DFT results

- tetrafluorosilane [I-43m], (111) face: r2SCAN+D4 surface energy 0.1 J m-2
- CuHfSnO5 [P3m1]: r2SCAN+rVV10 magnetization M 0.0 μB per atom
- As1 Ca2 Cu1 Sn2 [R3m]: DFT-r2SCAN compression modulus 53 GPa
- Mg2(CH2O2N)(BO3) [Ama2], (011) face: r2SCAN+rVV10 surface energy 0.8 J m-2
- B2 O5 Si1 [P3121], non-spin-polarized: r2SCAN+rVV10 E_form -2.7 eV atom⁻¹
- Sr5Bi6NiO12Br6 [Amm2]: r2SCAN+rVV10 mass density 6.59 g/cm^3, cohesive energy 4.43 eV atom⁻¹
- NaAtF6 [R-3]: DFT-r2SCAN mass density 4.38 g/cm^3
- Co2 Ge3 Mn2 Sr1 [P4mm]: DFT-r2SCAN compression modulus 77 GPa
- Ag2 F6 Ru1 [P42/mnm]: DFT-HSE06 theoretical minimum direct band gap 2.29 eV
- Au1 Cr1 Cu1 O5 [Cmmm]: r2SCAN+U (remark: the magnetic order is undecided) largest atom-resolved magnetic moment 2.05 μ_B, spontaneous magnetization 0.29 T, modulus of the electron spin polarization P(E_F) 54 %, energy advantage of parallel spin alignment over the best alternative arrangement 7 meV per magnetic atom
- ZrV2O5 [Cc]: r2SCAN+U mass density 4.99 g/cm^3, decomposition energy ΔE_d (compound minus competing phases) 70 meV atom⁻¹
- BiGaTiS5 [P3]: r2SCAN+rVV10 volume per atom 22 Å³ per atom
- C1 Sn1 V3 [Pm-3m]: DFT-r2SCAN compression modulus 152 GPa
- Ge1 Mn2 Mo1 [I4/mmm]: DFT-r2SCAN volume per atom 14 Å³ per atom
- Cu2RuO5 [P-1]: DFT-r2SCAN E_form -0.8 eV atom⁻¹
- Ti2MnFeRuCu [P4/mmm]: DFT-r2SCAN (remark: the magnetic order is undecided) magnetization M 0.2 μB per atom
- Ag2 Cu1 O4 Sb1 [P2/c]: r2SCAN+rVV10 magnetization M 0.0 μB per atom
- Ba1 Mo1 O3 [Pn-3]: DFT-r2SCAN E_form -2.5 eV atom⁻¹; vs observed: Ba1 Mo1 O3 (Pm-3m): formation enthalpy = -2.543 eV per atom (give or take 0.031, at 298 K, by bomb calorimetry and emf)
- NiSb3O6 [P-1]: r2SCAN+U+rVV10 magnetization M 0.0 μB per atom
- Ge4 W5 [P21/m], non-spin-polarized: DFT-r2SCAN mass density 11.68 g/cm^3, cohesive energy 6.04 eV atom⁻¹, density of states at the Fermi level 0.30 per eV per atom
- Co4Rh [I4/m]: DFT-r2SCAN mass density 9.65 g/cm^3, cohesive energy 4.86 eV atom⁻¹, density of states at the Fermi level 0.748 per eV per atom
- Cs2 I6 Sn1 Sr1 [P21/c]: r2SCAN+rVV10 E_form -1.5 eV atom⁻¹
- Fe12 K1 La1 O20 [F23]: r2SCAN+U largest atom-resolved magnetic moment 3.65 μ_B, spontaneous magnetization 0.00 T, energy advantage of parallel spin alignment over the best alternative arrangement -286 meV per magnetic atom
- S5 V2 Zr1 [C2/m]: r2SCAN+rVV10 mass density 3.87 g/cm^3, decomposition energy ΔE_d (compound minus competing phases) 52 meV atom⁻¹, cohesive energy 5.31 eV atom⁻¹, density of states at the Fermi level 0.28 per eV per atom